First-principles data

1. CePdSn (F-43m): r2SCAN meta-GGA calculated Eg (direct) 0.243 eV
2. gallium nitride: GW (G0W0@LDA) calculated Eg (direct) 3.237 eV [measured: band gap = 3.39 eV (bulk)]
3. γ-GaSe (R3m), +2% biaxial strain in the (0001) plane: HSE06@PBE calculated Eg (direct) 1.107 eV [measured: unstrained GaSe (R3m): band gap = 2.1 eV (Photoluminescence)]
4. wurtzite lithium bromide (P63mc): vdW-DF2 calculated Eg (direct) 4.842 eV [measured: LiBr (Fm-3m): band gap = 7.9 eV]